Calculated properties

[DFT (PBEsol)] D0a MoNi3: average volume per atom = 11.4 Å3/atom [experiment: volume = 11.90 Å³/atom (diffraction)]
[DFT (r2SCAN)] MoW2O9 in Cmmm, +3% uniaxial strain along [001], other dimensions held: calculated bandgap = 0.49 eV
[DFT (LDA)] AlSb, -4.5% (001) biaxial strain, out-of-plane dimension fixed: calculated smallest direct gap = 2.164 eV [experiment: unstrained AlSb (zincblende, F-43m): smallest direct gap = 2.3 eV (0 K, at zone centre)]
[DFT (r2SCAN)] orthorhombic Ti3CN2 in Immm, #71: average DOS within approximately ±0.2 eV of the Fermi level = 0.351 states/eV per atom
[DFT (PBEsol)] orthorhombic In3AsSb2 in Imm2, #44, ε_biax = +0.75% in the (001) plane: E_strained − E_unstrained = 0.685 meV atom⁻¹, average in-plane normal stress (+ tensile, − compressive) = 0.439 GPa
[DFT (PBE)] orthorhombic PdSn4 in Ccce, #68, ε_biax = -0.75% in the (100) plane (remark: doubtful): average DOS within approximately ±0.2 eV of the Fermi level = 0.339 states/eV per atom
[DFT (PBE)] trigonal PbVGe2 in P3m1, #156 (remark: doubtful): average DOS within approximately ±0.4 eV of the Fermi level = 0.633 states/eV per atom, degree of spin polarisation around EF = 26.06 %, largest local spin magnetic moment μ_spin = 2.020 μ_B
[LAK] monoclinic In5N2As3 in C2, #5: average volume per atom = 23.5 Å3/atom
[rigid-ion Morse (force field)] alpha-quartz GeO2 in P3_221, #154, ε_biax = +1% in the (10-10) plane: average volume per atom = 17.0 Å3/atom [experiment: unstrained GeO2 (P3221): volume = 13.53 Å³/atom (diffraction)]
[rev-vdW-DF2] trigonal ordered W0.5Mo0.5Se0.5Te1.5 in P3m1, #156, -3% (0001) biaxial strain, out-of-plane dimension fixed: E_strained − E_unstrained = 25.46 meV atom⁻¹, average in-plane normal stress (+ tensile, − compressive) = -5.942 GPa
[SevenNet-0 (machine-learned potential)] tetragonal C3Si in P-4m2, #115 (remark: doubtful: it relaxed to a cell whose proportions differ from the given one's by over 8%): C44 = 250.9 GPa, ν (Hill average) = 0.210, empirically estimated Vickers hardness = 32.03 GPa, polycrystalline longitudinal sound velocity = 13.08 km/s, S-wave velocity of the polycrystalline material = 7.920 km/s, θD from the mean sound velocity = 1310 K
[PBE+D3(BJ)] monoclinic SnPtS2Se2 in Pm, #6: calculated bandgap = 0.26 eV
[DFT (PBEsol)] orthorhombic ordered YAlGe0.75Si0.25 in Amm2, #38, ε_biax = +2% in the (001) plane: average volume per atom = 20.2 Å3/atom
[PET-OMat-S (machine-learned potential)] SnWS3Se in P3m1 (remark: doubtful: it includes the strain energy of another functional's geometry): heat of formation = -0.29 eV/atom
[DFT (PBEsol)] spinel CoCr2O4: largest local spin magnetic moment μ_spin = 2.829 μ_B
[PET-MAD-S 1.6 (machine-learned potential)] trigonal Ga2AlPAs2 in P3m1, #156 (remark: without LO-TO splitting): highest optical phonon frequency at Γ = 403 cm⁻¹